DFT results

compound; space group; case; expt.; method; remark; formation energy [eV per atom]
TiGaSb; Fdd2; -; -; rev-vdW-DF2; doubtful: it includes the strain energy of another functional's geometry; -0.3
Nb₆C₅N; P3̄1m; -; -; PBEsol; -; -0.7
Au₂Cu₃; C2/m; -; -; PET-OMat-S (machine-learned potential); -; 0.0
Ti₃NbN₄; P4/mmm; -; -; PBEsol; doubtful: it includes the strain energy of another functional's geometry; -2.0
Co₃Ag; Pmmn; -; -; PET-OMat-S (machine-learned potential); -; 0.3
Ti₃IrSi₄; Pm; -; -; r2SCAN; -; -0.7
Bi₂Sb₄Se₆Te₃; C2/m; -; -; PET-MAD-S 1.6+D3(BJ) (machine-learned potential); -; -0.3
MnFeS2O8; C2/m; -; -; revTPSS; doubtful: it includes the strain energy of another functional's geometry; -1.3
GeBiSbTe₄; R3m; -; -; LDA; -; -0.1
GaAlS₃; Cm; -; -; PBE; doubtful: it includes the strain energy of another functional's geometry; -0.8
Co₂TaNb₅S₁₂; P321; -; -; PBEsol; -; -1.1
ordered SnTe₀.₅Se₁.₅; C2/m; -; -; r2SCAN+D3(BJ); doubtful: it includes the strain energy of another functional's geometry; -0.4
InSb₃Se₄TeS; -; two-dimensional (2D) nanosheet; -; PET-OMAD-S (machine-learned potential); -; -0.2
ordered ZnS₀.₅Te₀.₅; R3m; -; -; PET-OMAD-S (machine-learned potential); -; -0.5
Mg₄SeSTe₂; Pm; -; -; PET-MAD-S 1.6 (machine-learned potential); -; -1.3
ordered Al₀.₅Ga₀.₅Cl₃; C2; -; -; r2SCAN+rVV10; doubtful: it includes the strain energy of another functional's geometry; -1.6
Sb₆STe₈; C2/m; two-dimensional (2D) nanosheet, 1L nanosheet; -; PBE+D3(BJ); -; -0.1
Ga2B2N2SbAs; Pm; -; -; LDA; doubtful: it includes the strain energy of another functional's geometry; -0.2
ordered ZrSe₀.₇₅S₁.₂₅; P1; -; -; PET-MAD-S 1.6 (machine-learned potential); -; -1.6
IrAgSi2; Pmn21; -; -; PBEsol; -; -0.2
Li₂Ga₂SeS₃; Cm; -; -; PET-OMAD-S (machine-learned potential); -; -0.9
RbYCdAs₂; Cmc2₁; -; -; PET-OMat-S (machine-learned potential); -; -0.7
RuSeTe; Pmn2₁; -; -; BLYP; doubtful: it includes the strain energy of another functional's geometry; -0.2
rhombohedral LiNbO₃; R3c; -; formation enthalpy = -1342 kJ/mol (rhombohedral, powder, 298 K, oxide melt solution calorimetry with thermochemical cycle); MACE-MPA-0+D3(BJ) (machine-learned potential); -; -2.7